Computed values

| crystal | symmetry | system | functional | remark | result | expt. |
|---|---|---|---|---|---|---|
| Cu3S2Se | P-6m2, No. 187 | - | PBEsol | - | a-axis lattice constant 3.801 Å; lattice parameter c 16.59 Å; calculated density 5.338 g/cm3; average nearest-neighbour interatomic distance 2.241 Å; shortest Cu nearest-neighbour distance 2.195 Å; longest center-to-vertex distance in the Cu coordination polyhedron 2.341 Å | - |
| CsCl-type CsBr | Pm-3m, No. 221 | - | GW (G0W0 from PBE) | - | calculated min. direct gap 6.593 eV | band gap = 7.3 eV |
| WO3 | Pm-3m | +1% biaxial strain in the (001) plane | PBE | - | volume per atom 14.3 Å³ per atom | unstrained WO3 (P21/c): volume = 13.22 Å³/atom (diffraction) |
| SnSi6Ge7 | R3, No. 146 | - | PBE0@PBE | - | calculated min. direct gap 2.641 eV | - |
| In6Se5S | Cm, No. 8 | - | HSE06@PBE | - | calculated band gap Eg 1.09 eV | - |
| SnGeSi | Pmm2, No. 25 | -1.5% [001] uniaxial strain | r2SCAN | - | density of states N(E) averaged over approximately EF ± 0.4 eV 0.069 states/eV per atom; ΔE vs. the undeformed cell 1.577 meV/atom; σ_uniaxial (tensile > 0) -1.249 GPa | - |
| GaInAsSb | Pmm2 | -1% uniaxial strain along [010] | PET-OMat-S (machine-learned potential) | - | volume per atom 29.7 Å³ per atom | - |
| HfNbGe4 | F222 | -3% biaxial strain in the (001) plane | PET-MAD-S 1.6 (machine-learned potential) | - | volume per atom 16.0 Å³ per atom | - |
| SrAl2Si2 | P-3m1, No. 164 | - | SCAN | - | density of states N(E) averaged over approximately EF ± 0.2 eV 0.088 states/eV per atom | - |
| SrCaCu2O4 | P4/mmm, No. 123 | biaxially strained by -0.5% in the (001) plane | PBEsol | - | a-axis lattice constant 3.835 Å; lattice parameter c 6.584 Å; calculated density 5.468 g/cm3; average nearest-neighbour interatomic distance 2.070 Å; shortest Ca nearest-neighbour distance 2.470 Å; longest center-to-vertex distance in the Ca coordination polyhedron 2.470 Å | - |
| Mg2SnGeO6 | R3, No. 146 | - | PBE | - | formation enthalpy -2.10 eV atom⁻¹ | - |
| Cs4SnTeS3 | Cc | - | r2SCAN | doubtful: it includes the strain energy of another functional's geometry | configurational energy (R3m ordering taken as zero) -8.888 meV/atom | - |
| Ni6Si2Ge | P-6, No. 174 | at a pressure of 15 GPa | PBEsol | doubtful: the k-mesh, or the interpolation on it, may be too coarse | a-axis lattice constant 6.358 Å; lattice parameter c 2.643 Å; longest center-to-vertex distance in the Ni coordination polyhedron 2.643 Å | - |
| SrFI | P4/nmm | - | LDA (VWN) | - | calculated band gap Eg 4.15 eV | - |
| Zr3SSe5 | - | sheet, lattice fixed to that of Pt3SSe5 | HSE06 | - | E_vac − E_CBM 4.99 eV | - |
| FePS3 | C2/m, No. 12 | biaxially strained by -1.2% in the (001) plane | rev-vdW-DF2 | not the ground state | longest center-to-vertex distance in the S coordination polyhedron 2.057 Å; strain perpendicular to the (001) plane 0.663 % | - |
| NbPtS4 | P2/m, No. 10 | - | PBE+rVV10L | - | density of states N(E) averaged over approximately EF ± 0.2 eV 0.614 states/eV per atom | - |
| Ga3Te2S | P-3m1 | P-3m1 order with 17% unlike pairs | PBEsol | - | volume per atom 22.0 Å³ per atom | - |
| LiLaHfTiO6 | F-43m, No. 216 | - | r2SCAN | doubtful | harmonic mean of the directional hole effective masses 1.417 m_0 | - |
| GeSi5N8 | I-4 | -1.5% biaxial strain in the (001) plane | PBE | - | a-axis lattice constant 6.438 Å; lattice parameter c 6.691 Å; calculated density 3.893 g/cm3; average nearest-neighbour interatomic distance 1.749 Å; shortest N nearest-neighbour distance 1.731 Å; longest center-to-vertex distance in the N coordination polyhedron 1.840 Å | - |
| Fe2CoNi | P4/mmm | - | PBE | - | magnetic moment per atom 2.02 μB per atom | - |
| RuZrTiN3 | P3m1, No. 156 | - | PBE | doubtful: it includes the strain energy of another functional's geometry | formation enthalpy -1.13 eV atom⁻¹ | - |
| Sr3AsBi | Pm-3m, No. 221 | at a pressure of 4.5 GPa | r2SCAN | - | volume per atom 35.7 Å³ per atom | - |
| delafossite AgAlO2 | R-3m | -3.6% uniaxial strain along [0001], other dimensions held | PBEsol | without LO-TO splitting | maximum zone-center phonon frequency (no LO-TO splitting) 761 cm^-1 | unstrained AgAlO2 (3-layer polytype, R-3m): highest zone-centre phonon = 711 cm⁻¹ (powder, Raman) |